First-principles data

formula  symmetry  method  result  observed
Ta6Zn7  No. 166  r²SCAN  direction-averaged coefficient of linear thermal expansion (CLTE) at 300 K 8.8 ×10⁻⁶ K⁻¹; average linear thermal expansion coefficient between 300 and 1000 K 9.1 ×10⁻⁶ K⁻¹; direction-averaged linear thermal expansivity at 300 K from a full quasi-harmonic calculation 9.1 ×10⁻⁶ K⁻¹; mean Gruneisen coefficient γ(300 K) 1.78; thermal pressure coefficient at 300 K 4.6 MPa/K; zero-point volume expansion 0.32 % of volume  -
4H-Ag  -  r²SCAN  direction-averaged coefficient of linear thermal expansion (CLTE) at 300 K 20.0 ×10⁻⁶ K⁻¹; direction-averaged linear thermal expansivity at 300 K from a full quasi-harmonic calculation 24.0 ×10⁻⁶ K⁻¹; mean Gruneisen coefficient γ(300 K) 2.61; thermal pressure coefficient at 300 K 6.1 MPa/K; zero-point volume expansion 0.48 % of volume; equilibrium volume at 300 K 17.64 Å3/atom  volume = 18.04 Å³/atom (diffraction); Ag (Fm-3m): linear thermal expansion coefficient = 19.6 10⁻⁶/K (cold worked); Ag (close-packed, Fm-3m): Grüneisen parameter = 2.4
MnGe  P213  r²SCAN  direction-averaged coefficient of linear thermal expansion (CLTE) at 300 K 27.0 ×10⁻⁶ K⁻¹; direction-averaged linear thermal expansivity at 300 K from a full quasi-harmonic calculation 33.0 ×10⁻⁶ K⁻¹; electronic contribution to the thermal expansion coefficient 0.3 ×10⁻⁶ K⁻¹; mean Gruneisen coefficient γ(300 K) 2.07; thermal pressure coefficient at 300 K 5.7 MPa/K; zero-point volume expansion 0.93 % of volume  -
Mn3WO6  No. 148  r2SCAN+U  direction-averaged coefficient of linear thermal expansion (CLTE) at 300 K 11.5 ×10⁻⁶ K⁻¹; average linear thermal expansion coefficient between 300 and 1000 K 12.7 ×10⁻⁶ K⁻¹; direction-averaged linear thermal expansivity at 300 K from a full quasi-harmonic calculation 12.3 ×10⁻⁶ K⁻¹; mean Gruneisen coefficient γ(300 K) 1.65; thermal pressure coefficient at 300 K 4.6 MPa/K; zero-point volume expansion 0.73 % of volume  -
Hf5BN4  No. 87  r²SCAN  direction-averaged coefficient of linear thermal expansion (CLTE) at 300 K 6.5 ×10⁻⁶ K⁻¹; average linear thermal expansion coefficient between 300 and 1000 K 7.5 ×10⁻⁶ K⁻¹; direction-averaged linear thermal expansivity at 300 K from a full quasi-harmonic calculation 6.7 ×10⁻⁶ K⁻¹; mean Gruneisen coefficient γ(300 K) 1.77; thermal pressure coefficient at 300 K 4.8 MPa/K; zero-point volume expansion 0.53 % of volume  -
3R-MoSe2  R3m  r2SCAN+rVV10  direction-averaged coefficient of linear thermal expansion (CLTE) at 300 K 8.0 ×10⁻⁶ K⁻¹; average linear thermal expansion coefficient between 300 and 1000 K 8.4 ×10⁻⁶ K⁻¹; direction-averaged linear thermal expansivity at 300 K from a full quasi-harmonic calculation 8.5 ×10⁻⁶ K⁻¹; mean Gruneisen coefficient γ(300 K) 0.47; thermal pressure coefficient at 300 K 0.86 MPa/K; zero-point volume expansion 0.29 % of volume  MoSe2 (P63/mmc): linear thermal expansion coefficient = 7.2 10⁻⁶/K (in the basal plane, 293 to 1073 K, X-ray diffraction)
Ta5B6  Cmmm  r²SCAN  direction-averaged coefficient of linear thermal expansion (CLTE) at 300 K 5.1 ×10⁻⁶ K⁻¹; average linear thermal expansion coefficient between 300 and 1000 K 6.3 ×10⁻⁶ K⁻¹; direction-averaged linear thermal expansivity at 300 K from a full quasi-harmonic calculation 5.2 ×10⁻⁶ K⁻¹; mean Gruneisen coefficient γ(300 K) 1.62; thermal pressure coefficient at 300 K 4.6 MPa/K; zero-point volume expansion 0.58 % of volume  -
Mo2Se3S  P3m1  r2SCAN+rVV10  direction-averaged coefficient of linear thermal expansion (CLTE) at 300 K 7.9 ×10⁻⁶ K⁻¹; average linear thermal expansion coefficient between 300 and 1000 K 8.3 ×10⁻⁶ K⁻¹; direction-averaged linear thermal expansivity at 300 K from a full quasi-harmonic calculation 8.3 ×10⁻⁶ K⁻¹; mean Gruneisen coefficient γ(300 K) 0.49; thermal pressure coefficient at 300 K 0.90 MPa/K; zero-point volume expansion 0.32 % of volume  -
HfNi4P2  P42/mnm  r²SCAN  direction-averaged coefficient of linear thermal expansion (CLTE) at 300 K 10.7 ×10⁻⁶ K⁻¹; average linear thermal expansion coefficient between 300 and 1000 K 11.6 ×10⁻⁶ K⁻¹; direction-averaged linear thermal expansivity at 300 K from a full quasi-harmonic calculation 11.4 ×10⁻⁶ K⁻¹; electronic contribution to the thermal expansion coefficient 0.1 ×10⁻⁶ K⁻¹; mean Gruneisen coefficient γ(300 K) 2.13; thermal pressure coefficient at 300 K 6.7 MPa/K  -
ε-Ag2V4O11  No. 12  r²SCAN  direction-averaged coefficient of linear thermal expansion (CLTE) at 300 K 17.7 ×10⁻⁶ K⁻¹; direction-averaged linear thermal expansivity at 300 K from a full quasi-harmonic calculation 19.9 ×10⁻⁶ K⁻¹; mean Gruneisen coefficient γ(300 K) 1.50; thermal pressure coefficient at 300 K 3.9 MPa/K; zero-point volume expansion 0.78 % of volume; equilibrium volume at 300 K 12.20 Å3/atom  volume = 12.13 Å³/atom (diffraction)
Si2ON2  Cmc21  r²SCAN  direction-averaged coefficient of linear thermal expansion (CLTE) at 300 K 1.1 ×10⁻⁶ K⁻¹; average linear thermal expansion coefficient between 300 and 1000 K 2.6 ×10⁻⁶ K⁻¹; direction-averaged linear thermal expansivity at 300 K from a full quasi-harmonic calculation 1.1 ×10⁻⁶ K⁻¹; mean Gruneisen coefficient γ(300 K) 0.25; thermal pressure coefficient at 300 K 0.47 MPa/K; zero-point volume expansion 0.72 % of volume  linear thermal expansion coefficient = 4.3 10⁻⁶/K (ceramic, 298 to 1273 K)
full-Heusler Fe2VSi  -  r²SCAN  direction-averaged coefficient of linear thermal expansion (CLTE) at 300 K 8.5 ×10⁻⁶ K⁻¹; average linear thermal expansion coefficient between 300 and 1000 K 9.4 ×10⁻⁶ K⁻¹; direction-averaged linear thermal expansivity at 300 K from a full quasi-harmonic calculation 8.9 ×10⁻⁶ K⁻¹; mean Gruneisen coefficient γ(300 K) 1.56; thermal pressure coefficient at 300 K 5.1 MPa/K; zero-point volume expansion 0.57 % of volume  -